Calculated properties

At the HSEsol level, the (001) surface plane of RbZnI3 in C2/m (film 17.5 angstroms in thickness) shows an ionisation energy of 6.61 eV.
At the PBEsol level, the (110) surface plane of SrCaSn in F-43m (film 10.9 angstroms in thickness) shows an E_vac − E_CBM of 2.80 eV.
According to HISS, ThIrAl in P31m has a mean density of states in a window of roughly ±0.4 eV centred on EF of 0.443 states/eV per atom.
At the HSE06 level, NbCr2Se6 in C2/m (remark: doubtful: it includes the strain energy of another functional's geometry) shows a heat of formation of -0.74 eV per atom.
At the PET-OMAD-S (machine-learned potential) level, the (11-20) surface of Ru2Ir2CuAl3 in R-3m (6.3 Å film) shows a γ_surf of 2.26 J/m².
According to HSE06, the (010) surface plane of Zr3Ir2NiZnAl2 in Amm2 (film 12.2 angstroms in thickness) has a WF of 4.07 eV.
According to r2SCAN+SOC, Zn substituting for Pt (4-fold site) in Pd3Pt2NiGe3 in Pm (1 in 8) (remark: doubtful: it includes the strain energy of another functional's geometry) has a ΔE_sub of 0.88 eV.
According to r2SCAN, the (110) surface plane of CaLa2Zn in P4mm (film 10.3 angstroms in thickness) has a γ_surf of 0.69 J/m².
At the r2SCAN+D3(BJ) level, Ba5Pb3O8 in I4mm shows a heat of formation of -2.23 eV per atom.
According to PBEsol, YLuSc2In2O in Cmcm (remark: doubtful: it relaxed to a cell whose proportions differ from the given one's by over 8%) has a mean density of states in a window of roughly ±0.4 eV centred on EF of 0.556 states/eV per atom and a mixing enthalpy with respect to I4/mmm Y2Sc2In2O and I4/mmm Lu2Sc2In2O of 1.362 meV/atom.
At the r2SCAN level, v_Ti^{0} (site 3 of 4) in Ti5VC3 in Cmmm (simulation box of 36 atoms) shows a mean density of states in a window of roughly ±0.4 eV centred on EF of 0.658 states/eV per atom.
According to HSE06, Cu_Pd in alpha-TiPd (1 of 16 replaced) (remark: doubtful: the cells may differ in a second way, such as a distortion that only some of them made, so their differences needn't come from the stated change) has a mean density of states in a window of roughly ±0.4 eV centred on EF of 0.667 states/eV per atom.
According to r2SCAN, V_C^{0} in TaNbCN in P63mc (simulation box of 32 atoms) has an average outward displacement of the defect's nearest neighbors of -0.039 Å and a displacement d_max of the most displaced host atom of 0.064 Å.
According to HSE06, Sb_Bi (11-fold site) in a sheet of CuBi (1 of 16 replaced) has a ΔE_sub of 0.07 eV.
At the r2SCAN level, Hf5SnSb2 in C2/c shows a unit cell dimension a of 12.39 Å, a lattice parameter b of 11.02 Å and a lattice parameter c of 5.667 Å.
At the HSE06 level, Se_Pb^{0} (site 2 of 7) in Pb7Se4Te3 in Cm (simulation box of 42 atoms) shows an average outward displacement of the defect's nearest neighbors of 0.049 Å and a displacement d_max of the most displaced host atom of 0.187 Å.
At the PET-OMAD-S (machine-learned potential) level, La2PtSe in P63/mmc shows a min. optical phonon freq. at Γ (imag. as negative) of 29.90 cm-1.
At the HSEsol level, Hg_Cd (site 1 of 2) in ordered Mg0.4Cd0.6Te in Cm (1 of 9 replaced) shows a calculated maximum gap around the Fermi energy of 1.901 eV and a calculated gap between the highest occupied and lowest unoccupied levels of 1.901 eV. Measurements on Mg0.4Cd0.6Te (alloy, F-43m) find a band gap of 2.35 eV (film, 5 K).
According to rVV10, Mn_Nb (site 2 of 2) in niobium trisulfide-I in P-1 (1 of 8 replaced) has a mean density of states in a window of roughly ±0.4 eV centred on EF of 0.203 states/eV per atom, a spin polarisation of the electronic states near the Fermi level of 9.66 %, a net spin magnetic moment per cell of 4.001 μB and a max. atomic spin moment ms of 3.549 μB.
According to LDA, I_Te (4-fold site) in CsAlTe2 in C2 (1 of 16 replaced) has a net spin magnetic moment per cell of 1 μB and a max. atomic spin moment ms of 0.447 μB.
According to HSE06, Li_Ga (4-fold site) in Ba2Au4AgGa3 in P-4m2 (1 of 12 replaced) has a mean density of states in a window of roughly ±0.4 eV centred on EF of 0.425 states/eV per atom.
At the PBEsol0 level, Sn2SbAsSTe4 in C2/m shows a calculated band gap Eg of 0.54 eV.
At the Hartree-Fock level, Fe substituting for Ru in RuAl2 in Fddd (1 in 16) (remark: doubtful) shows a calculated maximum gap around the Fermi energy of 4.546 eV and a calculated gap between the highest occupied and lowest unoccupied levels of 4.546 eV. As measured, undoped RuAl2 (Fddd) has a band gap of 0.3 eV (polycrystal, 95% dense, Arrhenius fit of resistivity above 500 K).
According to r2SCAN, the (001) surface plane of V2Au in C2/m (film 11.8 angstroms in thickness) has a γ_surf of 1.68 J/m².
At the PBEsol+DMFT level, Mg substituting for Pt in L12 PtNi3 in Pm-3m (1 in 8) shows a largest long-lived d-shell local moment in the paramagnetic state of 0.316 μB and a largest unscreened (instantaneous) d-shell local moment of 1.052 μB.
According to PET-OMat-S+D3(BJ) (machine-learned potential), Bi substituting for S in KLiS in P63/mmc (1 in 8) has a ΔE_sub of 4.17 eV.
According to TPSSh, SrCdH4F8 in F222 has a calculated band gap Eg of 7.24 eV.
At the r2SCAN+rVV10 level, 1T-zirconium ditelluride in P-3m1 shows a mean density of states in a window of roughly ±0.4 eV centred on EF of 0.239 states/eV per atom.
At the PBEsol level, WCr5 in C2/m shows a Debye temperature ΘD from the average sound velocity of 517.0 K.
According to PBEsol, the (10-10) surface plane of In2AlAs3 in P-3m1 (film 13.6 angstroms in thickness) has a mean density of states in a window of roughly ±0.2 eV centred on EF of 0.312 states/eV per atom.
According to r2SCAN, a neutral Pd-on-Fe antisite (site 1 of 4) in Fe15Pd in Pm-3m (32-atom cell) has a mean density of states in a window of roughly ±0.4 eV centred on EF of 0.605 states/eV per atom, a spin polarisation of the electronic states near the Fermi level of -58.22 %, a net spin magnetic moment per cell of 79.58 μB and a max. atomic spin moment ms of 2.942 μB.
According to r2SCAN-L, the (001) surface plane of Ti2Rh in I4/mmm (film 14.5 angstroms in thickness) (remark: doubtful: it includes the strain energy of another functional's geometry) has a γ_surf of 2.71 J/m².